DFT results

Within MACE-MPA-0 (machine-learned potential), Pd3IrGe4 in C2/m is found to have a V/N of 17 A^3/atom.
Hf4TiCr in Amm2 was studied in DFT-PBEsol, where its V/N equals 19 A^3/atom.
Within DFT (LDA), IrAlCoCu in P3m1 is found to have a V/N of 12 A^3/atom.
Within DFT (r2SCAN), CrPt9Au2 in P4/mmm (remark: doubtful) is found to have a V/N of 15 A^3/atom.
B5P2AsSb2 in P1 (P1 order with 67% unlike pairs) was studied in DFT (r2SCAN), where its V/N equals 14 A^3/atom.
Within DFT-PBEsol, B4P3Bi in Amm2 is found to have a V/N of 13 A^3/atom.
Zr2InN MAX phase was studied in DFT-PBEsol, where its V/N equals 17 A^3/atom.
Within DFT-PBEsol, Ni4Cu3 in I4/mmm is found to have a V/N of 11 A^3/atom.
Hf3Zr3CoBi2 in P-62m was studied in AM05, where its V/N equals 21 A^3/atom.
TaMoNiAl9 in R3 was studied in DFT (r2SCAN), where its V/N equals 15 A^3/atom.
Within EAM (force field), purple gold (AuAl2) (-2% uniaxial strain along [110]) is found to have a V/N of 20 A^3/atom. Experiment gives unstrained AuAl2 (Fm-3m) a volume of 18.00 Å³/atom (diffraction).
Within PET-OMat-S (machine-learned potential), ScBN2 in C2/m (+2% uniaxial strain along [100]) is found to have a V/N of 9 A^3/atom.
In3Ga4P3Sb4 in R3m was studied in DFT (r2SCAN), where its V/N equals 28 A^3/atom.
Within DFT (r2SCAN), Pt3Te2 in R32 (-1.5% biaxial strain in the (11-20) plane) is found to have a V/N of 21 A^3/atom.
Within EAM (force field), PtCo4Ni3 in Pmm2 (+2% biaxial strain in the (010) plane) is found to have a V/N of 12 A^3/atom.
6H-zinc sulphide (+2% biaxial strain in the (10-10) plane) was studied in Stillinger-Weber (force field), where its V/N equals 20 A^3/atom. Measurements on unstrained ZnS (16-layer polytype, P63mc) find a volume of 19.78 Å³/atom (diffraction).